Calculated properties

Compound & Symmetry & System & expt. & Method & Remark & Result \\
\hline
β-lithium orthotantalate & - & - & - & r²SCAN & - & density 5.93 g/cm^3; energy above the convex hull of competing phases -26 meV per atom; cohesive energy (E_coh) 5.72 eV per atom \\
Sm5TaMoO12 & C2, monoclinic & - & - & r²SCAN & - & density 7.51 g/cm^3; energy above the convex hull of competing phases 25 meV per atom \\
Sn2Se3 & R-3m & - & - & r2SCAN, for the best-conducting or the mean polarisation & above a zero of ε1 at 1.36 eV that is too damped to count & lowest plasmon energy (best-conducting or mean polarization) 16.89 eV \\
InBO2 & P-6m2, hexagonal & - & - & HSE & - & calculated band gap 0.9 eV \\
GeSi2O6 & C2 & - & - & G0W0 with spin-orbit coupling & - & calculated band gap 8.0 eV \\
MgCu6Zn5 & C2/m & - & - & r²SCAN & - & net magnetic moment μ 0.0 μB per atom \\
β-magnesium silver antimonide & - & - & - & r²SCAN & - & density 6.33 g/cm^3; energy above the convex hull of competing phases 46 meV per atom; cohesive energy (E_coh) 2.62 eV per atom; DOS at the Fermi level 0.10 per eV per atom \\
Li2Y2MgHfZr3N8 & P3m1, trigonal & - & - & GGA-PBEsol & - & bulk modulus B0 183 GPa \\
InGeSe3 & R-3, rhombohedral & - & - & r2SCAN+rVV10 & - & cell volume per atom 26 Å^3/atom \\
Zr2TiB6 & Pbam & - & - & r²SCAN & - & net magnetic moment μ 0.0 μB per atom \\
Bi2ZnO2F4 & P21/c, monoclinic & - & - & HSE & - & E_f -2.0 eV per atom \\
Cs4In4O7 & C2, monoclinic & - & - & r2SCAN+rVV10 & - & bulk modulus B0 51 GPa \\
FeO & I-4m2 & u: 9.0, double counting: following, bands: pbesol, kelvin: 600, wavelength: 633 & - & PBEsol+DMFT at 600 K with U = 9 eV and no U on the anions & - & PM-phase bandgap Eg in the DMFT calculation of optical spectra 0.3 eV; DMFT reflectance at 633 nm 11 %; α(633 nm) from DMFT 2.6 per μm; photon energy at α = 5 × 10⁴ cm⁻¹ for an insulator in DMFT 2.8 eV; fraction of incident solar energy absorbed by the 200 nm insulating layer in DMFT 34 % \\
indium arsenide (InAs) & Pbam, orthorhombic & - & InAs (cubic, F-43m): band gap = 0.36 eV (300 K) & G0W0 with spin-orbit coupling & - & calculated band gap 0.3 eV \\
boron oxide (B2O3) & Pbca, orthorhombic & - & B2O3 (phase not stated): formation enthalpy = -1273.5 kJ/mol, or -2.6398 eV/atom (298.15 K) & r²SCAN & - & E_f -2.5 eV per atom \\
CdSb2 & Pna21, orthorhombic & temperature: 300 & - & Boltzmann equation in r2SCAN & - & κl,avg (300 K, phonon BTE, r2SCAN) 3.24 W/(m·K); lattice contribution to the thermal conductivity along the least conducting axis at 300 K, calculated by solving the BTE with the r²SCAN functional 3.00 W/(m·K); lattice thermal conductivity anisotropy ratio κ_max/κ_min at 300 K (BTE, r2SCAN) 1.18; r2SCAN BTE mode-averaged phonon linewidth normalized by frequency at 300 K 1.89 %; fraction of the phonon thermal conductivity carried by interband tunneling at 300 K (r2SCAN BTE) 1.88 % \\
ScAlTiO5 & Pnma & temperature: 300 & - & Boltzmann equation in r2SCAN & - & average κL (r2SCAN, 300 K) 9.1 W/(m·K); lattice contribution to the thermal conductivity along the least conducting axis at 300 K, calculated by solving the BTE with the r²SCAN functional 8.69 W/(m·K); lattice thermal conductivity anisotropy ratio κ_max/κ_min at 300 K (BTE, r2SCAN) 1.11; r2SCAN BTE mode-averaged phonon linewidth normalized by frequency at 300 K 2.30 %; fraction of the phonon thermal conductivity carried by interband tunneling at 300 K (r2SCAN BTE) 10.00 % \\
CaMnSiS4 & Ama2 & - & - & r²SCAN & - & E_f -1.4 eV per atom \\
Pt2AgCd & I4/mmm, tetragonal & (111) surface & - & r²SCAN & - & specific surface energy 1.3 J m-2 \\
Sc5GeTe5 & C2/m, monoclinic & - & - & r2SCAN+rVV10 & - & E_f -1.4 eV per atom \\
chromium niobate (CrNbO4) & C2/m, monoclinic & - & CrNbO4 (alloy, P42/mnm): shear modulus = 100 GPa, Young's modulus = 253 GPa & r2SCAN+U & - & shear modulus G 73 GPa; Young's modulus E 192 GPa \\
NaPa3O8 & Pm-3m, cubic & temperature: 300 & - & Boltzmann equation in r2SCAN & - & average κL (r2SCAN, 300 K) 7.9 W/(m·K); lattice contribution to the thermal conductivity along the least conducting axis at 300 K, calculated by solving the BTE with the r²SCAN functional 7.91 W/(m·K); lattice thermal conductivity anisotropy ratio κ_max/κ_min at 300 K (BTE, r2SCAN) 1.00; r2SCAN BTE mode-averaged phonon linewidth normalized by frequency at 300 K 2.90 %; fraction of the phonon thermal conductivity carried by interband tunneling at 300 K (r2SCAN BTE) 9.31 % \\
gallium arsenide (GaAs) & - & - & band gap = 1.42 eV (sphalerite, 298 K), band gap = 1.43 eV (zincblende), density = 5.32 g/cm³ (semi-insulating) & HSE & - & calculated minimum vertical gap between the valence and conduction bands 1.28 eV; calculated band-gap energy (incl. SOC) 1.17 eV; density 5.24 g/cm^3; energy above the convex hull of competing phases -451 meV per atom \\
hexagonal magnesium boron nitride & - & - & - & HSE & - & net magnetic moment μ 0.0 μB per atom \\
ScCuAl4 & I4/mmm, tetragonal & (118) surface & - & r²SCAN & - & WF 4.2 eV \\
ZnSb2 & P21/c, monoclinic & - & - & r2SCAN+rVV10 & - & E_f -0.1 eV per atom \\
AgCu2Cd2V3O12 & I41/a, tetragonal & temperature: 300 & - & Boltzmann equation in PET-OMat, on a structure that the potential relaxed and DFT didn't & - & mode-averaged relative phonon linewidth ⟨Γ/ω⟩ (MLFF + BTE, 300 K) 8.58 % \\
perovskite calcium ferrate(IV) & Pnma, orthorhombic & (100) surface & - & r²SCAN & - & WF 5.6 eV \\
TaV4C5 & I4/m & - & - & r²SCAN & - & E_f -0.5 eV per atom \\
Zn3MoN4 & P-43m, cubic & temperature: 300 & - & Boltzmann equation in PET-MAD, on a structure that the potential relaxed and DFT didn't & - & mean phonon thermal conductivity κph at 300 K from the Peierls-Boltzmann equation with a learned interatomic potential 45.22 W/(m·K); BTE-calculated κ_latt in the direction of easiest heat flow at 300 K (ML interatomic potential) 45.22 W/(m·K); lattice thermal conductivity along the least conductive direction at 300 K (BTE, machine-learned potential) 45.22 W/(m·K); κL anisotropy (max/min) at 300 K from the phonon BTE with an ML potential 1.00; average isotopically pure lattice thermal conductivity at 300 K (BTE, machine-learning potential) 51.52 W/(m·K); mode-averaged relative phonon linewidth ⟨Γ/ω⟩ (MLFF + BTE, 300 K) 0.74 % \\
pyrolusite (manganese dioxide) & - & gap: own, wavelength: 365, period: 100, width: 30, height: 150 & - & r2SCAN+U, with independent particles & - & n_film(365 nm) 3.03; optical constant k of the film at 365 nm 2.00 \\
Pt2Te3 & R-3m & spin-orbit: if heavy & - & Ziman's formula (on r2SCAN's electron-phonon coupling, with PBEsol's spin-orbit correction) & - & relative increase in electron-phonon resistivity with temperature at 300 K in r²SCAN (spin-orbit correction included, if any) 0.348 % per K \\